Simulation summary

TiO2/SnO2 superlattice (rutile phase, (110) stacking), 1/3 periodicity in cation planes, stress-free cell, space group Pm, ideal rutile frame with a ≤ b
functional: LDA
remark: not checked against measurements
unit-cell edge length a: 4.697 Å
cell length b: 4.697 Å
lattice parameter c: 3.130 Å
V_cell/Z: 34.53 Å^3
maximum absolute deviation of the lattice angles α, β, γ from 90°: 0.6 degrees

filled beta-Mn-type Pd2Mo3N
functional: r2SCAN
lattice parameter along the a axis: 6.824 Å
experiment: a = 6.818 Å (powder, X-ray diffraction)

Nb2C (space group P-3m1, trigonal)
functional: r2SCAN
remark: the lattice has imaginary phonons at 295 K in one or more functionals
lattice parameter along the a axis: 3.133 Å
lattice parameter c: 4.983 Å
experiment: a = 3.128, c = 4.974 Å (Mo2C type, pseudohexagonal)

SrTiO3 in the perovskite structure with 1 Na and 1 F substituting for Sr and O, respectively, per 4 f.u., lowest-energy config. found, stress = 0, SG Cm, pseudocubic a ≤ b ≤ c
functional: LDA
remark: not checked against measurements
unit-cell edge length a: 3.814 Å
cell length b: 3.860 Å
lattice parameter c: 3.862 Å
V_cell/Z: 56.85 Å^3
average bond angle at the anions bridging octahedra: 166.8 degrees
maximum absolute deviation of the lattice angles α, β, γ from 90°: 0.1 degrees

L12 Cu3Pd
functional: r2SCAN
lattice parameter along the a axis: 3.672 Å
experiment: a = 3.662 Å (α', ordered Cu3Au type)

Ruddlesden-Popper Ca3Zr2O7, (001) film at +2% biaxial strain, space group Cmc21, the ideal Ruddlesden-Popper cell's axes a ≤ b
functional: LDA
remark: not checked against measurements
unit-cell edge length a: 4.066 Å
cell length b: 4.066 Å
lattice parameter c: 19.181 Å
V_cell/Z: 158.56 Å^3
average bond angle at the anions bridging octahedra: 146.4 degrees

rutile TiO2 with 1 Si for Ti in 8 formula units, (110) film at -2% biaxial strain, space group C2/m, the ideal rutile cell's axes a ≤ b
functional: LDA
remark: not checked against measurements; for one orientation of the dopants
unit-cell edge length a: 4.494 Å
cell length b: 4.494 Å
lattice parameter c: 2.837 Å
V_cell/Z: 28.62 Å^3
maximum absolute deviation of the lattice angles α, β, γ from 90°: 2.1 degrees

zinc blende Ga0.75Sc0.25N with B on 12.5% of the cation sites, stress-free, one quasi-random Ga30Sc12B6N48 cell
functional: r2SCAN+rVV10
remark: not checked against measurements
unit-cell edge length a: 4.499 Å

rutile-type TiO2 with 2 substitutional Al on the Ti sublattice and 1 vacancy on the O sublattice per 16-formula-unit cell, epitaxial (110) film at a biaxial strain of +2%, most stable of the arrangements tested, Cm phase, in the ideal rutile frame with a ≤ b
functional: PBEsol
remark: not checked against measurements; the rutile cell can't hold a distortion that may lower it; for one orientation of the dopants
unit-cell edge length a: 4.600 Å
cell length b: 4.600 Å
lattice parameter c: 2.992 Å
V_cell/Z: 31.65 Å^3
maximum absolute deviation of the lattice angles α, β, γ from 90°: 0.6 degrees

Ba-alloyed SrTiO3 perovskite with 1 Ba on the Sr sublattice per 4 formula units, (110) film biaxially strained by +2%, Pm structure, pseudo-cubic cell with a ≤ b
functional: PBEsol
remark: not checked against measurements; for one orientation of the dopants
unit-cell edge length a: 3.937 Å
cell length b: 3.937 Å
lattice parameter c: 3.996 Å
V_cell/Z: 61.90 Å^3
average bond angle at the anions bridging octahedra: 172.0 degrees
maximum absolute deviation of the lattice angles α, β, γ from 90°: 1.8 degrees

polar Pca2₁ phase of Hf0.5Zr0.5O2 with 12.5 cat.% Nd and compensating vacancies on 3.12% of O sites, 0 GPa, Hf14Zr14Nd4O62 quasirandom supercell, single configuration
functional: LDA
remark: not checked against measurements
unit-cell edge length a: 5.222 Å
b-axis length: 5.057 Å
lattice constant c: 5.104 Å

Ce-substituted rutile TiO2 (2 Ce_Ti per 8-f.u. cell), one quasi-random supercell, fully relaxed lattice, P1 symmetry, parent rutile axes a ≤ b
functional: PBEsol
remark: not checked against measurements; the rutile cell is partly reconstructed
unit-cell edge length a: 4.680 Å
cell length b: 4.757 Å
lattice parameter c: 3.102 Å
V_cell/Z: 34.51 Å^3
maximum absolute deviation of the lattice angles α, β, γ from 90°: 1.2 degrees

TiO2 in the rutile structure, (101) film strained 25% of the way to the lattice of MoO2, space group P21/c, the ideal rutile cell's axes
functional: LDA
remark: not checked against measurements
unit-cell edge length a: 4.555 Å
cell length b: 4.617 Å
lattice parameter c: 2.911 Å
V_cell/Z: 30.61 Å^3
maximum absolute deviation of the lattice angles α, β, γ from 90°: 0.8 degrees

polar orthorhombic (Pca21) Hf0.5Zr0.5O2 with Ti on 12.5% of the cation sites, (001) film, 0% biaxial strain, one Hf14Zr14Ti4O64 SQS
functional: r2SCAN+rVV10
remark: not checked against measurements
unit-cell edge length a: 5.236 Å
b-axis length: 4.996 Å
lattice constant c: 5.037 Å

Ruddlesden-Popper phase Ba2HfO4, (001) epilayer, biaxial strain 0%, SG I4/mmm, ideal R-P axes, a ≤ b
functional: LDA
remark: not checked against measurements
unit-cell edge length a: 4.115 Å
cell length b: 4.115 Å
lattice parameter c: 13.222 Å
V_cell/Z: 111.95 Å^3
average bond angle at the anions bridging octahedra: 180.0 degrees

polar Pca2₁ Hf0.5Zr0.5O2 with cation-site fractions of 12.5% Y and 12.5% Ta, 0 GPa, Hf12Zr12Y4Ta4O64 quasirandom supercell, single configuration
functional: r2SCAN
remark: not checked against measurements
unit-cell edge length a: 5.281 Å
b-axis length: 5.069 Å
lattice constant c: 5.100 Å